Computed values

Calculations on Sc$_3$La$_3$As$_2$S [Cm, monoclinic] with HSE06 yield a theoretical energy gap of 0.00 eV.
Calculations on HgCaO$_2$(11-20) surface [R-3m, rhombohedral] (thickness t = 3.6 Å) with HSE12 yield a theoretical energy gap of 4.99 eV.
With LDA, we obtain for a (010) film of OsTe2 (about 13 Å thick) a theoretical energy gap of 0.00 eV.
With HSE06, we obtain for Cu$_2$NiRu(11-20) surface [R3m, rhombohedral] (thickness t = 7.7 Å) a theoretical energy gap of 0.00 eV.
Calculations on Co$_2$CaBP(100) surface [I4mm, tetragonal] (thickness t = 7.2 Å) with r2SCAN yield a theoretical energy gap of 0.00 eV.
Calculations on the (010) surface of BiInSe3 [Pnma] (6.1 Å film) with HSE12s (remark: doubtful: the step to a band edge, which was taken from another method's bands, may not hold here) yield a theoretical energy gap of 2.21 eV. Experiment gives BiInSe3 (alloy, R-3m) a band gap of 0.85 eV (film, optical).
Calculations on an atomically thin sheet of HfSeTe [C2/m, monoclinic] (number of layers: 2) with LDA yield a theoretical energy gap of 0.00 eV.
Calculations on NbZr$_2$HfN$_4$(110) surface [P4/mmm, tetragonal] (thickness t = 4.5 Å) with HSE03 yield a theoretical energy gap of 0.00 eV.